{"formula": "trigonal MoZrS2Te2", "sg": "P3m1, no. 156", "xc": "r2SCAN+rVV10", "electronic DOS in a window of about ±0.4 eV centered on the Fermi energy [states/eV per atom]": 0.360}
{"formula": "monoclinic Al5Cu3IrRu", "sg": "Cm, no. 8", "xc": "HSE06", "calculated bandgap [eV]": 0.0}
{"formula": "tetragonal Cu2BaO2", "sg": "I41/amd, no. 141", "case": "Ag dopant on a Cu site (Ag_Cu), 1 in 12", "xc": "HSE06", "calculated largest gap near E_F [eV]": 2.666, "calculated E_gap (HOMO-LUMO) [eV]": 2.666}
{"formula": "(010)-oriented monoclinic Zn2Ca3Si4 surface", "sg": "C2/m, no. 12", "case": "4.1 Å film", "xc": "HSE06", "remark": "doubtful: the k-mesh, or the interpolation on it, may be too coarse", "WF [eV]": 3.8}
{"formula": "monoclinic Ga3AlMg4S10", "sg": "Cm, no. 8", "xc": "rev-vdW-DF2", "conduction-band effective mass [mₑ]": 0.23}
{"formula": "BaPtAuBi2", "sg": "P21/m", "xc": "r2SCAN", "E_f [eV/atom]": -0.7}
{"formula": "(100)-oriented tetragonal FeZr2Si2 surface", "sg": "P4/mbm, no. 127", "case": "12.3 Å film", "xc": "r2SCAN+rVV10", "surface energy γ [J m-2]": 2.4}
{"formula": "MnAlB", "sg": "C2/m", "xc": "r2SCAN", "volume per atom [Å³ per atom]": 10}
{"formula": "Mo3VS5Se3", "sg": "P3m1", "case": "neutral S vacancy (site 2 of 5), 36-atom cell", "xc": "r2SCAN+D3(BJ)", "average outward displacement of the defect's nearest neighbors [angstrom]": 0.005, "largest displacement of a host atom [angstrom]": 0.111}
{"formula": "tetragonal AuMn2Zr3", "sg": "P4/mmm, no. 123", "xc": "HSE06", "remark": "doubtful: it includes the strain energy of another functional's geometry", "E_f [eV/atom]": 0.2}
{"formula": "(110)-oriented tetragonal PdCoLaSb2 surface", "sg": "P4/nmm, no. 129", "case": "9.0 Å film", "xc": "HSE06", "electronic DOS in a window of about ±0.2 eV centered on the Fermi energy [states/eV per atom]": 0.440}
{"formula": "Ti4CuSi4", "sg": "C2/m", "case": "(010) surface, 7.2 Å film", "xc": "PBEsol", "surface energy γ [J m-2]": 2.6}
{"formula": "AlB4P3As2", "sg": "R3m", "case": "N substituting for As (4-fold site), 1 in 14", "xc": "HSE06", "calculated largest gap near E_F [eV]": 0.728, "calculated E_gap (HOMO-LUMO) [eV]": 0.728}
{"formula": "omega-Ta", "xc": "EAM (force field)", "volume per atom [Å³ per atom]": 17, "measured": "Ta (P-421m): volume 18.41 Å³/atom (diffraction)"}
{"formula": "monoclinic TiZrGe4O12", "sg": "C2, no. 5", "case": "neutral Li interstitial (Li_i), 36-atom cell, from the pure elements", "xc": "HSE06", "remark": "doubtful: it includes the strain energy of another functional's geometry", "E_form [eV]": -1.9}
{"formula": "tetragonal Ti2Hf3N5", "sg": "I4/mmm, no. 139", "xc": "HSE06", "calculated bandgap [eV]": 0.0}
{"formula": "(100)-oriented tetragonal Ga2Ag2Ca surface", "sg": "P4/nmm, no. 129", "case": "4.3 Å film", "xc": "GAM", "remark": "doubtful: it includes the strain energy of another functional's geometry", "surface energy γ [J m-2]": 0.5}
{"formula": "(110)-oriented orthorhombic TiTe surface", "sg": "Pnma, no. 62", "case": "9.7 Å film", "xc": "LDA", "electronic DOS in a window of about ±0.2 eV centered on the Fermi energy [states/eV per atom]": 1.112}
{"formula": "orthorhombic MoUB4", "sg": "Cmmm, no. 65", "xc": "PBEsol", "unit-cell edge length a [angstrom]": 7.281, "lattice constant b [angstrom]": 9.284, "cell length c [angstrom]": 3.620}
{"formula": "(101)-oriented tetragonal GaMnSi surface", "sg": "I4/mmm, no. 139", "case": "8.7 Å film", "xc": "HSE06", "electronic DOS in a window of about ±0.2 eV centered on the Fermi energy [states/eV per atom]": 0.190, "spin polarization ratio near the Fermi energy [%]": -46.09, "max. atomic spin moment m_s [Bohr magnetons]": 4.064}
{"formula": "Pt2CuIn4", "sg": "R-3m", "case": "(11-20) surface, 4.3 Å film", "xc": "PBEsol", "surface energy γ [J m-2]": 1.0}
{"formula": "triclinic Cu2GeTe3", "sg": "P1, no. 1", "case": "neutral vacant Ge site (Va_Ge) (site 1 of 4), 24-atom cell, from the pure elements", "xc": "SevenNet-0 (machine-learned potential)", "E_form [eV]": 1.1}
{"formula": "WPd7", "sg": "I4/mmm", "case": "Pt substituting for Pd (next to 8 Pd and 4 W), 1 in 28", "xc": "PBEsol", "remark": "doubtful: it relaxed to a cell whose proportions differ from the given one's by over 8%", "substitution energy [eV]": -0.3}
{"formula": "CsGaCl3", "sg": "P-1", "xc": "SevenNet-l3i5 (machine-learned potential)", "lowest ω_opt(Γ) (< 0 if imaginary) [cm^-1]": 26.65}
{"formula": "K2MnCl4Br2", "sg": "I4/mmm", "case": "(101) surface, 22.6 Å film", "xc": "HSE06", "magnetic moment [Bohr magnetons per atom]": 0.3}
{"formula": "monoclinic BaH4O2Br2", "sg": "C2/c, no. 15", "xc": "MACE-MPA-0+D3(BJ) (machine-learned potential)", "volume per atom [Å³ per atom]": 16}
{"formula": "rhombohedral In2Ti2N", "sg": "R-3m, no. 166", "xc": "PET-OMAD-S (machine-learned potential)", "remark": "without LO-TO splitting", "highest phonon wavenumber at q = 0 (without LO–TO splitting) [cm^-1]": 586}
{"formula": "monoclinic MoB", "sg": "C2/c, no. 15", "case": "Mg dopant on a Mo site (Mg_Mo), 1 in 14", "xc": "r2SCAN+SOC", "substitution energy [eV]": 1.0}
{"formula": "(100)-oriented orthorhombic Zn2HgS3 surface", "sg": "Imm2, no. 44", "case": "5.8 Å film", "xc": "EV93", "E_vac − E_VBM [eV]": 5.5}
{"formula": "trigonal Zn5HgSe3Te3", "sg": "P3m1, no. 156", "case": "neutral Se on the Zn site (Se_Zn) (site 3 of 5), 36-atom cell, from the pure elements", "xc": "HSE06", "E_form [eV]": 2.9}
{"formula": "monoclinic ZnCd3Mg2Te6", "sg": "Cm, no. 8", "xc": "MACE-MPA-0 (machine-learned potential)", "K_0 [GPa]": 35}
{"formula": "orthorhombic NiFe2Te2", "sg": "Ibam, no. 72", "case": "2D slab, 2 layers", "xc": "rVV10", "cleaving energy [J m-2]": 0.5}